Computed values

PBE+U gives Eu5Au2Sb (space group I4/mcm) a formation energy from the elements of -0.75 eV/atom.

PBE predicts that SnGe3O8 (space group Cmmm) has a d_max from Sn to its first coordination shell of 2.076 Å.

PBE+U gives MgPdMnO4 (space group Imma, #74) a computed band gap on the k-point mesh, which may exceed the true gap (0 if below 0.1 eV) of 0.51 eV.

WC predicts that a sheet of TiVO4 (-1.5% uniaxial strain in its plane, at right angles to a shortest lattice vector) has a computed electronic band gap of 0.00 eV.

PBEsol predicts that In2CuSn3 (space group P63/mmc) has a formation energy from the elements of 0.03 eV/atom.

r2SCAN gives Cs3Mg2MnF9 (space group P6_3/mmc, #194) a largest atomic spin magnetic moment of 4.640 Bohr magnetons.

revTPSS gives In3GaO6 (space group R3) a computed electronic band gap of 1.16 eV.

r²SCAN+D3(BJ) predicts that 2H-WS2 (space group P63/mmc) (-0.75% uniaxial strain along [11-20]) (remark: without LO-TO splitting) has a highest Γ-point phonon frequency of 446 1/cm. Experimentally, unstrained WS2 (P63/mmc) has a highest zone-centre phonon of 438.3 cm⁻¹ (powder, 300 K, infrared reflectance).

r2SCAN predicts that ordered W0.5Mo0.5PI (space group Pmc2_1, #26) (biaxially strained by -1.5% in the (010) plane) has a D(E) averaged from about 0.4 eV below to about 0.4 eV above EF of 0.564 states/eV per atom.

PBEsol gives HfZrGe2O8 (space group P422) (-2.4% biaxial strain in the (001) plane) an E_strain of 18.22 meV per atom and a mean in-plane stress σ∥ (positive = tensile) of -12.01 GPa.

r2SCAN predicts that Ca2MgPdHg (space group Imm2, #44) (remark: doubtful: it includes the strain energy of another functional's geometry) has a formation energy from the elements of -0.53 eV/atom.

PBEsol gives Hg2ZnN2 (space group I4/mmm, #139) a D(E) averaged from about 0.2 eV below to about 0.2 eV above EF of 0.252 states/eV per atom.

r2SCAN gives PtAgCuAl (space group Pmmm, #47) (+1% uniaxial strain parallel to [010]) a d_max from Cu to its first coordination shell of 2.860 Å and a mean transverse strain ε_trans of -0.463 %.

PBE predicts that PbHgTe2 (space group R-3m) has a V/N of 32.3 Å^3/atom.

WC gives TiCoNi2Ge4 (space group Pm, #6) a V/N of 14.0 Å^3/atom.

PBE+D3(BJ)-ATM predicts that ordered Mg0.5Zn0.5O (space group P-4m2, #115) (under 5 GPa pressure) has a V/N of 11.6 Å^3/atom.